{"compound": "AlB2-type WB2", "space_group": "P6/mmm", "method": "GGA-PBEsol", "V/N [Å^3/atom]": 8.7, "measured": "volume 8.03 Å³/atom (diffraction)"}
{"compound": "Sr3ZrTi2O9", "space_group": "P4/mmm", "system": "+1.6% biaxial strain in the (001) plane", "method": "GGA-PBE", "V/N [Å^3/atom]": 13.4}
{"compound": "InS", "space_group": "R3m", "method": "PBE+D3(BJ)", "V/N [Å^3/atom]": 26.2, "measured": "InS (Pnnm): volume 23.29 Å³/atom (diffraction)"}
{"compound": "rock salt TiN", "space_group": "Fm-3m", "method": "LDA", "V/N [Å^3/atom]": 9.1, "measured": "volume 9.49 Å³/atom (diffraction)"}
{"compound": "Fe4PtNi5", "space_group": "P2/m", "method": "EAM (force field)", "V/N [Å^3/atom]": 11.3}
{"compound": "Sn2GeSi7", "space_group": "R3m", "system": "-1.5% (0001) biaxial strain", "method": "PET-OMAD-S (machine-learned potential)", "V/N [Å^3/atom]": 22.4}
{"compound": "RuCoAl2", "space_group": "P4/mmm", "system": "at 3 GPa", "method": "PET-OMat-S (machine-learned potential)", "V/N [Å^3/atom]": 12.5}
{"compound": "ZnAg2Ge", "space_group": "Fm-3m", "method": "PW91", "V/N [Å^3/atom]": 17.6}
{"compound": "Ta2MoCN2", "space_group": "P-6m2", "method": "GGA-PBEsol", "V/N [Å^3/atom]": 10.6}
{"compound": "InGaSbAs", "space_group": "R3m", "method": "SevenNet-0 (machine-learned potential)", "V/N [Å^3/atom]": 29.8}
{"compound": "Zn4S3Se", "space_group": "Pm", "system": "under uniaxial strain of +0.75% in the [001] direction", "method": "LDA", "V/N [Å^3/atom]": 19.4}
{"compound": "ZrMoO4F2", "space_group": "Pmmm", "method": "GGA-PBE", "V/N [Å^3/atom]": 16.1}
{"compound": "Ta4AlC3 MAX phase", "method": "GGA-PBEsol", "V/N [Å^3/atom]": 12.6, "measured": "volume 12.64 Å³/atom (293 K, diffraction)"}
{"compound": "InAlO3", "space_group": "C2/m", "method": "GGA-PBE", "V/N [Å^3/atom]": 11.3}
{"compound": "SnGe", "space_group": "R-3m", "system": "-4.5% (11-20) biaxial strain", "method": "r²SCAN", "V/N [Å^3/atom]": 27.6}
{"compound": "Fe4SnGe7", "space_group": "Amm2", "method": "SevenNet-l3i5 (machine-learned potential)", "V/N [Å^3/atom]": 15.1}
{"compound": "Y2Sc2InN5", "space_group": "I4/mmm", "system": "-1.6% biaxial strain in the (001) plane", "method": "GGA-PBEsol", "V/N [Å^3/atom]": 12.5}
{"compound": "YInN2", "space_group": "P3m1", "method": "r²SCAN", "V/N [Å^3/atom]": 16.8}
{"compound": "TaMo3S4Se4", "space_group": "P3m1", "system": "+1% (0001) biaxial strain", "method": "rev-vdW-DF2", "V/N [Å^3/atom]": 19.8}
{"compound": "MoSTe", "space_group": "Pm", "method": "rev-vdW-DF2", "V/N [Å^3/atom]": 21.8}
{"compound": "NiCu2Al3", "space_group": "P4/mmm", "method": "PET-OMat-S (machine-learned potential)", "V/N [Å^3/atom]": 12.8}
{"compound": "SnPbSe2", "space_group": "P4/mmm", "method": "GGA-PBEsol", "V/N [Å^3/atom]": 27.3}
{"compound": "Ta2Al3C4", "space_group": "P6_3/mmc", "system": "under an applied pressure of 2.5 GPa", "method": "PET-OMat-S (machine-learned potential)", "V/N [Å^3/atom]": 11.2}
{"compound": "Zn2SnGeO6", "space_group": "R3", "system": "at 16 GPa", "method": "rigid-ion Morse (force field)", "V/N [Å^3/atom]": 9.7}
{"compound": "312 MAX phase Ti3C2Ge", "system": "+2.4% (0001) biaxial strain", "method": "LDA", "V/N [Å^3/atom]": 12.1}
{"compound": "PbSiC2", "space_group": "P3m1", "method": "GGA-PBE", "V/N [Å^3/atom]": 14.4}
{"compound": "NaAlNBr", "space_group": "R3m", "system": "under an applied pressure of 3 GPa", "method": "GGA-PBEsol", "V/N [Å^3/atom]": 20.6}
{"compound": "As2AlB3N6", "space_group": "P3m1", "system": "at 6 GPa", "method": "GFN1-xTB (tight binding)", "V/N [Å^3/atom]": 9.7}
{"compound": "Mo4SSe7", "space_group": "Pm", "method": "rev-vdW-DF2", "V/N [Å^3/atom]": 20.7}
{"compound": "MgSnO3", "space_group": "R32", "method": "MACE-MPA-0 (machine-learned potential)", "V/N [Å^3/atom]": 11.6}
{"compound": "zinc-blende InSb", "space_group": "F-43m", "system": "-1.5% biaxial strain in the (001) plane", "method": "revTPSS", "V/N [Å^3/atom]": 34.6, "measured": "unstrained InSb (F-43m): volume 33.85 Å³/atom (diffraction)"}
{"compound": "MgNbPBr", "space_group": "Pmm2", "method": "GGA-PBEsol", "V/N [Å^3/atom]": 24.1}